First-principles data

Calculations on cubic K2AgInCl6 (Fm-3m) with r2SCAN meta-GGA yield a V/N of 27.8 A^3/atom.
As measured, unstrained MgSiO3 (Pbca) has a volume of 10.40 Å³/atom (diffraction). With rigid-ion Morse (force field), we obtain for LiNbO3-type magnesium metasilicate (-0.8% uniaxial strain along [1-100]) a V/N of 8.9 A^3/atom.
Calculations on cubic Cs2TaVS6 (Fm-3m) with DFT (PBE) yield a V/N of 23.0 A^3/atom.
Calculations on In2Ga2SeTe3 (Fmm2) (at 6 GPa) with DFT-LDA yield a V/N of 23.6 A^3/atom.
With DFT (PBEsol), we obtain for monoclinic InGa2P2As (Cm) a V/N of 22.6 A^3/atom.
Calculations on rhombohedral Al2PAs (R3m) (-1% biaxial strain in the (0001) plane) with r2SCAN+D3(BJ) yield a V/N of 21.1 A^3/atom.
Measurements on KNbO3 (P4mm) find a volume of 12.98 Å³/atom (diffraction). With DFT (PBEsol), we obtain for rhombohedral perovskite potassium niobate a V/N of 12.8 A^3/atom.
With DFT (PBE), we obtain for monoclinic PdAg2Cu3Sn2 (Pm) a V/N of 16.6 A^3/atom.
With DFT (PBEsol), we obtain for trigonal AgCuAl3 (P3m1) (-0.8% biaxial strain in the (0001) plane) a V/N of 15.9 A^3/atom.
Calculations on orthorhombic MnCoNi2 (Pmm2) (-3% biaxial strain in the (001) plane) with PET-OMat-S (machine-learned potential) yield a V/N of 10.9 A^3/atom.
With MACE-MPA-0 (machine-learned potential), we obtain for monoclinic Pt3Ni3GeSi2 (Pm) a V/N of 13.4 A^3/atom.
With PET-OMat-S (machine-learned potential), we obtain for rhombohedral Sc3InAlN5 (R3m) (+3.6% biaxial strain in the (0001) plane) a V/N of 11.8 A^3/atom.